- monoclinic MoV2Te4 (C2/m, monoclinic): DFT-PBEsol (remark: doubtful) atomic volume 22.5 Å³ per atom
- triclinic C4H5NO4Se (P-1, triclinic): HSE06+D3(BJ) atomic volume 10.7 Å³ per atom
- orthorhombic W2Co3PtNi2 (Pmm2, orthorhombic), +0.75% uniaxial strain along [001]: DFT-PBEsol atomic volume 12.0 Å³ per atom
- MnPt4Cu3 (Pmmm): MACE-MPA-0 (machine-learned potential) atomic volume 14.1 Å³ per atom
- monoclinic In2HfSiO7 (Cm, monoclinic): hybrid DFT (HSE06) atomic volume 13.5 Å³ per atom
- rhombohedral Ge2SiC (R-3m, rhombohedral), at 1.5 GPa: rev-vdW-DF2 atomic volume 17.9 Å³ per atom
- tetragonal Pt2Si (diplatinum silicide) (I4/mmm, tetragonal), -2% uniaxial strain along [110]: PET-OMat-S (machine-learned potential) atomic volume 15.6 Å³ per atom [experiment: unstrained Pt2Si (I4/mmm): volume = 15.49 Å³/atom (diffraction)]
- monoclinic Nb2TaSiGe5 (C2, monoclinic): PET-MAD-S 1.6 (machine-learned potential) atomic volume 15.8 Å³ per atom